Simulation summary

r2SCAN meta-GGA predicts that trigonal PdAu₂Ga₆ (#164) has a net spin moment of 0.00 Bohr magnetons per atom. DFT (PBE) gives Cs3Lu2Br9 (P-3m1) a net spin moment of 0.00 Bohr magnetons per atom. r2SCAN meta-GGA gives orthorhombic BaAg₂ZrS₄ (#23) a net spin moment of 0.00 Bohr magnetons per atom. r2SCAN meta-GGA predicts that orthorhombic Fe₂AlB₂ (#65) has a net spin moment of 0.60 Bohr magnetons per atom. Measurements on it find a net moment of 0.48 μB/atom (at 2 K, by magnetometry, on a single crystal). r2SCAN meta-GGA predicts that rhombohedral LiLaMn₂O₆ (#155) has a net spin moment of 0.00 Bohr magnetons per atom. DFT (PBE) predicts that tetragonal MgH₂P₂O₅ (#81) has a net spin moment of 0.00 Bohr magnetons per atom. r2SCAN+rVV10 predicts that triclinic W₃S₁₆ (#1) has a net spin moment of 0.00 Bohr magnetons per atom. r2SCANh predicts that tetragonal Be₂GeSiN₄ (#121) has a net spin moment of 0.00 Bohr magnetons per atom. DFT (PBE) gives KBa2MnTe4Br (I4/mcm) a net spin moment of 0.00 Bohr magnetons per atom. DFT (PBE) predicts that orthorhombic KCuMn₃S₄ (#67) has a net spin moment of 0.00 Bohr magnetons per atom. r2SCAN+rVV10 predicts that Li2CrCl4 (C2/m) has a net spin moment of 0.00 Bohr magnetons per atom. r2SCAN+rVV10 predicts that PbHf(PO4)2 (C2/m) has a net spin moment of 0.00 Bohr magnetons per atom. HSE06 hybrid DFT gives orthorhombic MnCN₂ (#43) a net spin moment of 0.00 Bohr magnetons per atom. HSEsol predicts that monoclinic BaCu₂ThTe₄ (#8) has a net spin moment of 0.00 Bohr magnetons per atom. r2SCAN meta-GGA predicts that rhombohedral SnSbAs₂ (#166) has a net spin moment of 0.00 Bohr magnetons per atom. r2SCANh predicts that Ca2TiO4 (Pnma) has a net spin moment of 0.00 Bohr magnetons per atom. r2SCAN meta-GGA gives orthorhombic Ce₂Ru₅Si₄ (#69) a net spin moment of 0.16 Bohr magnetons per atom. r2SCAN meta-GGA predicts that hexagonal U₂Sc (#191) has a net spin moment of 0.00 Bohr magnetons per atom. DFT (PBE) predicts that tetragonal CrPdPt (#99) has a net spin moment of 0.00 Bohr magnetons per atom. r2SCAN+D3 gives monoclinic MgF₂·4H₂O (#14) a net spin moment of 0.00 Bohr magnetons per atom. r2SCAN meta-GGA gives Y2MnFeO6 (P21/c) (remark: the magnetic order is undecided) a net spin moment of 0.10 Bohr magnetons per atom. HSE06 hybrid DFT gives CsCl-type CsI (Pm-3m) a net spin moment of 0.00 Bohr magnetons per atom. r2SCAN meta-GGA gives tetragonal Lu₃Ir₇B₂ (#139) a net spin moment of 0.00 Bohr magnetons per atom. r2SCAN+U predicts that trigonal Na₂Fe₃O₅ (#164) (remark: the magnetic order is undecided) has a net spin moment of 0.06 Bohr magnetons per atom. r2SCAN meta-GGA gives monoclinic VTe₂ (#12) (remark: the magnetic order is undecided) a net spin moment of 0.44 Bohr magnetons per atom. r2SCAN meta-GGA predicts that hexagonal V₃Re₃BeSi₂ (#189) has a net spin moment of 0.00 Bohr magnetons per atom. HSE06 hybrid DFT predicts that trigonal KSrBiF₆ (#143) has a net spin moment of 0.00 Bohr magnetons per atom. r2SCAN meta-GGA predicts that tetragonal RbGdF₄ (#123) (remark: the magnetic order is undecided) has a net spin moment of 1.17 Bohr magnetons per atom. r2SCAN meta-GGA gives rhombohedral Cr₂CCl₂ (#166) a net spin moment of 0.00 Bohr magnetons per atom. r2SCAN meta-GGA predicts that chalcocyanite (CuSO₄) has a net spin moment of 0.00 Bohr magnetons per atom. r2SCAN+U gives monoclinic Na₃NiF₆ (#12) (remark: the magnetic order is undecided) a net spin moment of 0.10 Bohr magnetons per atom. r2SCAN+rVV10 predicts that SnS (Ama2) has a net spin moment of 0.00 Bohr magnetons per atom.